Calculated properties

At the r2SCAN+U level, cubic KMn4NCl6 (F-43m) shows a formation energy from the elements of -1.4 eV per atom.
According to DD-RSH-CAM with spin-orbit coupling, orthorhombic InSbSe3 (Pnma) has a computed band-gap energy of 1.6 eV. Measurements on it find a band gap of 0.92 eV (optical measurement).
According to r2SCAN meta-GGA, BaPt3Ge (P4/nmm) has a computed band-gap energy of 0.0 eV.
According to a test of r2SCAN's magnetic order (no splitting calculated), orthorhombic CrThSe3 (Pnma) has a HSE06 mean altermagnetic band splitting of 0.000 eV.